Simulation summary

MACE-MPA-0 (machine-learned potential) run on CsBiO2 (P4mm) finished: volume per atom = 24.7 Å³ per atom
GW (G0W0@PBEsol) run on t-zirconium dioxide finished: calculated minimum direct energy gap = 5.738 eV [measured: ZrO2 (tetragonal, P42/nmc): smallest direct gap = 5.87 eV (film, nanostructure, 5 nm layers in Al2O3 nanolaminate, Al2O3 absorption subtracted, optical transmission and reflection)]
TPSS run on Cs3GaCl6 (Fm-3m) finished: calculated band gap = 4.13 eV
PET-OMAD-S+D3(BJ) (machine-learned potential) run on TiSi3C4 (R3m) finished: c44 = 40.64 GPa, Hill-averaged Poisson ratio = 0.307
PBEsol run on HfSnO4 (R-3m), 5 GPa finished: a-axis lattice constant = 3.498 Å, lattice constant c = 17.95 Å, density = 9.463 g cm⁻³, ⟨d_NN⟩ = 2.159 Å, shortest center-to-vertex distance in the Sn coordination polyhedron = 2.162 Å, longest Sn bond length in the first coordination shell = 2.240 Å
PBE run on Sr3TiMoO7 (I4mm), +2% biaxial strain in the (100) plane finished: N(E) within ~0.4 eV of E_F = 0.233 states/eV per atom, elastic strain energy = 9.185 meV atom⁻¹, mean in-plane stress σ_∥ (positive = tensile) = 5.496 GPa
rSCAN run on MoReS2Se2, 2D sheet, +4.5% in-plane uniaxial strain perpendicular to the shortest lattice vector finished: N(E) within ~0.2 eV of E_F = 0.493 states/eV per atom
LAK run on Sr3AlAs3 (Cmce) finished: directionally averaged hole effective mass (harmonic mean) = 0.588 m_0
PBE run on BaSrZrTiO6 (Pmmm), 6 GPa finished: a-axis lattice constant = 4.071 Å, lattice parameter b = 5.710 Å, lattice constant c = 5.717 Å, density = 5.749 g cm⁻³, ⟨d_NN⟩ = 2.159 Å, shortest center-to-vertex distance in the Ti coordination polyhedron = 1.957 Å
Stillinger-Weber (force field) run on Cd2SSe (P-4m2), +3% isotropic strain within the (001) plane finished: volume per atom = 27.2 Å³ per atom
PET-MAD-S 1.6 (machine-learned potential) run on Sc6InN7 (R-3m) finished: Voigt–Reuss–Hill shear modulus = 150.2 GPa, isotropic Young's modulus in the Voigt–Reuss–Hill (VRH) scheme = 359.8 GPa, c11 = 414.4 GPa, c12 = 95.38 GPa, c13 = 87.89 GPa, c33 = 415.2 GPa
PBE run on V (Im-3m), +1% biaxial strain in the (110) plane finished: volume per atom = 13.5 Å³ per atom [measured: unstrained V (Im-3m): volume = 13.89 Å³/atom (diffraction)]